r2SCAN+rVV10 predicts that NaTaO3 (Cmcm) has an atomic volume of 11.6 A^3/atom. In experiments on NaTaO3 (Pnma), the volume is 11.74 Å³/atom (diffraction).
HSE gives Sr2HF7 (P-3m1) a theoretical direct band gap of 4.17 eV.
GGA-PBE predicts that Ce2Os9B6 (P6/mmm) has an atomic volume of 14.1 A^3/atom.
GGA-PBE gives Ir2TmB (P6_222) a bulk modulus of 196 GPa.
GGA-PBE predicts that CuTiGe (Pnma) has a crystallographic density Dx of 6.93 g/cm^3, a formation energy ΔEcp relative to the most competing phases of 22 meV per atom, an atomization energy per atom of 4.61 eV/atom and a total DOS at the Fermi energy of 0.68 per eV per atom.
r²SCAN predicts that iron fluorosulfate (C2/c) has a crystallographic density Dx of 3.43 g/cm^3, a formation energy ΔEcp relative to the most competing phases of -6 meV per atom and an atomization energy per atom of 4.56 eV/atom.
r2SCAN+D4 gives P2NCl7 (C2/m) a formation energy of -0.76 eV/atom.
GGA-PBE gives Ga2Ir6B (I4/m) a theoretical band gap Eg of 0.00 eV.
r2SCAN+D4 gives phosphorus sesquisulfide (Pnma) an atomic volume of 24.6 A^3/atom.
r2SCAN+rVV10 predicts that Li2Ca3Sb4 (P21/c) has a formation energy of -0.92 eV/atom.
r2SCAN+rVV10 predicts that RhSc3O6 (R-3) has a formation energy ΔEcp relative to the most competing phases of 11 meV per atom.
BEEF-vdW gives LaYTe3 (Cmcm) an atomic volume of 34.8 A^3/atom.
r²SCAN predicts that Ni3Sb4O6F6 (I-43m) has a crystallographic density Dx of 5.48 g/cm^3, a formation energy ΔEcp relative to the most competing phases of -28 meV per atom and an atomization energy per atom of 4.28 eV/atom. In the lab, Ni3Sb4O6F6 (I-43m) shows a density of 5.501 g/cm³ (cubic, X-ray density).
r2SCAN+U predicts that wurtzite manganese monoxide has an atomic volume of 13.3 A^3/atom. Measurements on it find a volume of 13.26 Å³/atom (diffraction).
r²SCAN gives MgMnO4H2 (Fdd2) a theoretical direct band gap of 2.27 eV.
r2SCAN+U gives CdMnO2 (I-42d) a highest magnetic moment on any atom of 4.02 μB, a volume magnetization μ0M of 0.00 T and an E(lowest non-FM order) − E(FM) of -61 meV per magnetic atom.